r2SCAN gives YPdP (yttrium palladium phosphide) in P6<sub>3</sub>/mmc ((0001)-plane biaxial strain: +1%) (remark: without LO-TO splitting) an ω<sub>max</sub>(Γ) of 296 cm-1.
r2SCAN gives Ba3Mg2Cu2P4 in P-3m1 (remark: without LO-TO splitting) an ω<sub>max</sub>(Γ) of 346 cm-1.
r2SCAN gives Al<sub>4</sub>C<sub>2</sub>SSe in I-4 (remark: without LO-TO splitting) an ω<sub>max</sub>(Γ) of 764 cm-1.
r2SCAN predicts that Ba2BiTaO6 in R-3 (+1% biaxial strain in the (10-10) plane) (remark: without LO-TO splitting) has an ω<sub>max</sub>(Γ) of 769 cm-1.
PBEsol gives CsNaHgSe<sub>2</sub> (cesium sodium mercury selenide) in I-4m2 (remark: without LO-TO splitting) an ω<sub>max</sub>(Γ) of 228 cm-1.
PBEsol gives WCu3 in Pm-3m (on the lattice of WRu3) (remark: without LO-TO splitting) an ω<sub>max</sub>(Γ) of 141 cm-1.
PBEsol predicts that Hg<sub>2</sub>Zn<sub>4</sub>S<sub>5</sub>Se in R3m (remark: without LO-TO splitting) has an ω<sub>max</sub>(Γ) of 332 cm-1.
MACE-MPA-0+D3(BJ) (machine-learned potential) predicts that Bi2OS2 in P4/nmm (remark: without LO-TO splitting) has an ω<sub>max</sub>(Γ) of 514 cm-1.
PBEsol gives MgS in P42/mnm (+2% biaxial strain in the (110) plane) (remark: without LO-TO splitting) an ω<sub>max</sub>(Γ) of 355 cm-1. In experiments on unstrained MgS (Fm-3m), the highest zone-centre phonon is 240 cm⁻¹ (infrared spectroscopy).
r2SCAN predicts that AgSbSe<sub>2</sub> in Pnma (constrained to the AgSbS<sub>2</sub> lattice) (remark: without LO-TO splitting) has an ω<sub>max</sub>(Γ) of 249 cm-1.
PET-OMat-S (machine-learned potential) gives intermetallic TiNiRu<sub>5</sub> in P4/mmm (remark: without LO-TO splitting) an ω<sub>max</sub>(Γ) of 286 cm-1.
PBEsol predicts that Si<sub>2</sub>ClF<sub>5</sub> in I4mm (remark: without LO-TO splitting) has an ω<sub>max</sub>(Γ) of 911 cm-1.
PBEsol predicts that Ni<sub>2</sub>B (nickel boride) in I4/mcm (under uniaxial strain of +2.4% in the [001] direction, other dimensions fixed) (remark: without LO-TO splitting) has an ω<sub>max</sub>(Γ) of 484 cm-1.
PBEsol predicts that CsBrCl<sub>2</sub> in R-3m (remark: without LO-TO splitting) has an ω<sub>max</sub>(Γ) of 273 cm-1.
MACE-MPA-0+D3(BJ) (machine-learned potential) predicts that IBrCl2 in P-1 (remark: doubtful: it relaxed to a cell whose proportions differ from the given one's by over 8%; without LO-TO splitting) has an ω<sub>max</sub>(Γ) of 312 cm-1.
HSE06 gives TaPt2 in Immm (at 6 GPa) (remark: without LO-TO splitting) an ω<sub>max</sub>(Γ) of 182 cm-1.